DFT results

crystal & space group & system & functional & remark & result & experiment \\
\hline
Ba$_{2}$RuNbO$_{6}$ & P4/mmm & pressure: 7.5 GPa & HSEsol & - & maximum local spin moment 0.670 μB & - \\
CoFe & Cmmm & - & GGA-PBE & - & DOS within ~0.2 eV of E$_{F}$ 0.856 states/eV per atom; spin polarization near the Fermi level -65.42 %; maximum local spin moment 2.589 μB; total energy with respect to the CuPt structure type -72.53 meV atom⁻¹ & CoFe (ordered CsCl type, Pm-3m): ordered moment 3.05 μB (for Fe, approximate) \\
B2 AuZn & - & - & GGA-PBEsol & - & DOS within ~0.4 eV of E$_{F}$ 0.242 states/eV per atom & - \\
CsCl-type CsAu & Pm-3m & - & LDA & - & average volume per atom 32 Å^3/atom & volume 38.60 Å³/atom (293 K, diffraction) \\
GeSi$_{4}$C$_{5}$ & I$\bar{4}$m2 & - & GGA-PBEsol & - & density ρ 3.826 g/cc; mean nearest-neighbour distance 1.897 Å; lattice constant a 3.111 Å; c lattice constant 21.98 Å; ⟨d$_{NN}$⟩ (Ge site, 4-fold coordination) 1.955 Å & - \\
titanium(IV) oxide-II & - & +0.8% axial strain in the [001] direction & GGA-PBEsol & - & average volume per atom 10 Å^3/atom & unstrained TiO2 (P42/mnm): volume 10.41 Å³/atom (diffraction) \\
PbCaRu$_{2}$O$_{6}$ & I$\bar{4}$2m & - & GGA-PBE & - & DOS within ~0.2 eV of E$_{F}$ 0.569 states/eV per atom; spin polarization near the Fermi level -39.02 %; maximum local spin moment 1.186 μB & - \\
CsKO & F-43m & +0.8% biaxial strain in the (111) plane & PBE+D3(BJ) & - & average volume per atom 26 Å^3/atom & - \\
RuCoAl$_{2}$ & Fm$\bar{3}$m & - & GGA-PBEsol & - & formation enthalpy -0.6 eV atom⁻¹ & - \\
CuAu-ordered GaAlN2 & P-4m2 & - & MS2 & - & calculated band gap 3.1 eV & - \\
BeBr2 & Ibam & -1.2% uniaxial strain along [001] & HSE06@PBE & - & calculated minimum direct energy gap 6.666 eV & - \\
MgCu$_{6}$Zn & P4/mmm & - & LDA & doubtful: it includes the strain energy of another functional's geometry & formation enthalpy -0.1 eV atom⁻¹ & - \\
neodymium copper oxide (Nd$_{2}$CuO$_{4}$) & I4/mmm & - & GGA-PBE & - & net magnetic moment μ 0.8 μ_B/atom & - \\
Sr3HfTiO7 & I4mm & - & SevenNet-l3i5+D3(BJ) (machine-learned potential) & without LO-TO splitting & top zone-centre optical mode 688 cm^-1 & - \\
RuCo$_{3}$Si$_{4}$ & R3 & - & GGA-PBE & - & DOS within ~0.2 eV of E$_{F}$ 0.519 states/eV per atom; spin polarization near the Fermi level -56.48 %; maximum local spin moment 0.305 μB & - \\
lithium strontium orthosilicate (Li$_{2}$SrSiO$_{4}$) & P3$_{1}$21 & pressure: 15 GPa & LDA & - & calculated minimum direct energy gap 5.382 eV & - \\
NaLiNb2O6 & R3 & at 2 GPa & GGA-PBEsol & doubtful & shortest Li–neighbor distance in the first coordination shell 2.173 Å; largest Li–ligand distance in the first coordination shell 2.196 Å & - \\
SnSiO4 & Cmmm & - & GGA-PBE & doubtful: it includes the strain energy of another functional's geometry & formation enthalpy -1.9 eV atom⁻¹ & - \\
SbVP$_{2}$Cl$_{2}$ & P$\bar{6}$m2 & keeping the SbVP$_{2}$Br$_{2}$ lattice & PBE+D3(BJ) & - & DOS within ~0.2 eV of E$_{F}$ 0.536 states/eV per atom; spin polarization near the Fermi level 0.95 %; maximum local spin moment 0.197 μB & - \\
HfZrTiN$_{3}$ & Imm2 & -1.5% axial strain in the [100] direction & SevenNet-l3i5 (machine-learned potential) & - & E$_{strain}$ 2.492 meV atom⁻¹; σ$_{uniaxial}$ (tensile > 0) -4.744 GPa & - \\
hexagonal lanthanum oxysulphide & - & - & GGA-PBEsol & - & lattice constant a 4.016 Å; c lattice constant 6.871 Å; density ρ 5.916 g/cc; mean nearest-neighbour distance 2.520 Å; shortest La–neighbor distance in the first coordination shell 2.397 Å; largest La–ligand distance in the first coordination shell 2.403 Å & a = 4.045 Å (hexagonal), density 5.81 g/cm³ (hexagonal) \\
Ge2Bi3SbTe8 & - & sheet & r²SCAN & - & electron affinity (EA) 4.1 eV & - \\
trigonal tellurium & P3$_{2}$21 & - & PBE+D3(BJ) & - & B$_{0}$ 36 GPa & bulk modulus 22 GPa (trigonal) \\
TaVMoC$_{2}$ & R3m & - & GGA-PBE & - & ρλ along the c-axis 7.146 10⁻¹⁶ Ω m² & - \\
MgCd2ZnO4 & P3m1 & - & SevenNet-0+D3(BJ) (machine-learned potential) & - & average volume per atom 14 Å^3/atom & - \\
Na2O & Fm-3m & +1.6% biaxial strain in the (110) plane & GGA-PBEsol & - & average volume per atom 14 Å^3/atom & unstrained Na2O (Fm-3m): volume 14.25 Å³/atom (diffraction) \\
Ba2ZrTiO6 & Pmm2 & - & vdW-DF-cx & - & electron effective mass m* 0.69 m₀ & - \\
tritin tetranitride (Sn$_{3}$N$_{4}$) & P31c & - & r²SCAN & - & B$_{0}$ 126 GPa & Sn3N4 (γ, spinel, Fd-3m): bulk modulus 149 GPa (equation of state) \\
HfNbC2 & P4/mmm & on the lattice of TaNbC2 & GGA-PBE & - & B$_{0}$ 341 GPa & - \\
SrFeNO$_{2}$ & P4/mmm & (001) biaxial strain, ε = +1% & GGA-PBE & - & calculated band gap 0.0 eV & - \\
ScIn$_{3}$O$_{6}$ & R3 & -2% axial strain in the [11$\bar{2}$0] direction & LDA & - & electron effective mass m* 0.28 m₀ & - \\
hexagonal zinc monosulfide & - & - & GGA-PBEsol & - & density ρ 4.203 g/cc; mean nearest-neighbour distance 2.320 Å; lattice constant a 3.784 Å; c lattice constant 6.209 Å; ⟨d$_{NN}$⟩ (Zn site, 4-fold coordination) 2.321 Å & density 4.09 g/cm³ (wurtzite 2H, X-ray density), a = 3.82, c = 6.26 Å (wurtzite 2H, synthetic) \\